DFT results

When cubic CaAu [#221] is calculated with DFT (r2SCAN), the transport spin polarisation P$_t$ (negative for minority spin) is 0.0 %.
When monoclinic NbS$_2$Br$_2$ [#12] is calculated with HSE06+D3, the net magnetic moment μ is 0.00 Bohr magnetons per atom.
When orthorhombic Ba$_6$AlSi$_5$ [#38] is calculated with DFT (r2SCAN), the v$_F$ (rms) is 3.46 10⁵ m/s.
When orthorhombic MgAl$_2$ [#71] is calculated with DFT (r2SCAN), the ρ$_{calc}$ is 2.41 g/cc, the signed distance to the hull of all other phases (positive above) is 54 meV/atom, the E$_{coh}$ per atom is 2.92 eV per atom and the DOS at E$_F$ is 0.39 per eV per atom.
We ran DFT (r2SCAN) on rhombohedral NaZrTcH$_6$ [#166] and found that its ρ$_{calc}$ is 4.41 g/cc, its signed distance to the hull of all other phases (positive above) is 6 meV/atom and its E$_{coh}$ per atom is 3.42 eV per atom.
When cubic lithium zinc antimonide is calculated with a calculation of effective masses (r2SCAN on HSE06's structure, without spin-orbit coupling), the hole effective mass in the lightest direction is 0.26 m₀, the highest hole effective mass in any crystal direction is 0.26 m₀, the energy separation to the next band at the valence band maximum is 0.00 eV, the closest approach in energy of the next band to the lowest conduction band in the vicinity of the CBM is 0.17 eV, the smallest energy separation to the next band among states near the valence band maximum is 0.00 eV and the average effective mass of the heavier carrier (r2SCAN) is 0.26 m₀.
We ran DFT (r2SCAN) on monoclinic BaLaCuS$_3$ [#11] and found that its cell volume per atom is 26.5 A^3/atom.
We ran DFT-PBEsol on orthorhombic Cs$_6$CdC$_{48}$ [#65] and found that its ΔH$_f$ is -0.05 eV per atom.
We ran hybrid DFT (HSE06) on monoclinic Hg$_2$(OH)Cl [#11] and found that its calculated electronic band gap is 3.18 eV.
When KScS2 [R-3m] is calculated with r2SCAN+rVV10, the cell volume per atom is 22.7 A^3/atom. In experiments on it, the volume is 22.76 Å³/atom (292 K, diffraction).
We ran DFT-PBEsol on hexagonal PbZrS$_2$ [#194] and found that its bulk resistivity at room temperature is 40.7 μΩ·cm.
We ran DFT (r2SCAN) on GeAs2 [Pnma] and found that its static ε$_r$ is 16.5.
When rhombohedral BaZnTh$_2$N$_4$ [#166] is calculated with r2SCAN+rVV10, the cell volume per atom is 20.4 A^3/atom.
When orthorhombic palladium(II) bromide [#58] is calculated with DFT (r2SCAN), the cell volume per atom is 29.6 A^3/atom. Experiment gives PdBr2 (C2/c) a volume of 27.39 Å³/atom (diffraction).
We ran r2SCAN+rVV10 with independent particles and G0W0's gap, at long wavelengths on rhombohedral AlSbO$_3$ [#148] and found that its zero-frequency birefringence at the independent-particle level is 0.088 and its static refractive index in the independent-particle approximation is 1.84.
We ran DFT-PBEsol on tetragonal YPd$_2$Be$_4$ [#139] and found that its cell volume per atom is 12.5 A^3/atom.
We ran hybrid DFT (HSE06) on rhombohedral Rb$_2$Pb$_2$O$_3$ [#155] and found that its cell volume per atom is 25.0 A^3/atom.
We ran DFT (r2SCAN) on cubic CaHgPb$_6$ [#225] and found that its cell volume per atom is 29.7 A^3/atom.
We ran r2SCAN+rVV10 on K4CdAs2 [R-3m] and found that its static ε$_r$ is 7.7.
We ran self-consistent phonons (a learned potential corrected by r2SCAN, on DFT's structure as the potential relaxed it when warm) on trigonal Ba$_2$LaN$_2$H [#164] (temperature: 300) and found that its lowest static mode wavenumber in the superlattice at 300 K from SCPH using an r2SCAN-corrected machine-learned force field is -21 1/cm, its SCPH static frequency of the lowest cell-doubling phonon at 300 K with an r2SCAN-corrected MLIP is -21 1/cm, its static frequency of the lowest Γ-point optical phonon at 300 K from SCPH with an r2SCAN-corrected potential is -19 1/cm, its SCPH static frequency of the lowest Γ-point optical mode (if polar) at 300 K with an r2SCAN-corrected MLIP is -19 1/cm, its anharmonicity measure σ at 300 K from SCPH with an r2SCAN-corrected potential is 0.44 and its equilibrium volume at 300 K (SCPH, r2SCAN-corrected MLIP) is 22.06 A^3/atom.
When trigonal Pb$_2$GeSe$_3$ [#164] is calculated with r2SCAN+rVV10, the ρ$_{calc}$ is 7.56 g/cc, the signed distance to the hull of all other phases (positive above) is 49 meV/atom and the E$_{coh}$ per atom is 3.54 eV per atom.
When cubic lanthanum hexaboride [#221] is calculated with r2SCAN, quasi-harmonic to first order, the mean linear thermal expansion coefficient at 300 K from r2SCAN is 5.2 10⁻⁶/K, the mean linear CTE (300–1000 K, r2SCAN) is 7.3 10⁻⁶/K and the Grüneisen γ (300 K, r²SCAN) is 1.24. As measured, LaB6 (Pm-3m) has a linear thermal expansion coefficient of 6.4 10⁻⁶/K (293 to 1073 K).
We ran r2SCAN+rVV10 on NaPb [R-3m] and found that its ρ$_{calc}$ is 6.92 g/cc, its signed distance to the hull of all other phases (positive above) is 40 meV/atom, its E$_{coh}$ per atom is 2.33 eV per atom and its DOS at E$_F$ is 0.10 per eV per atom.
When orthorhombic potassium thioantimonate is calculated with hybrid DFT (HSE06), the calculated E$_g$^dir is 3.40 eV.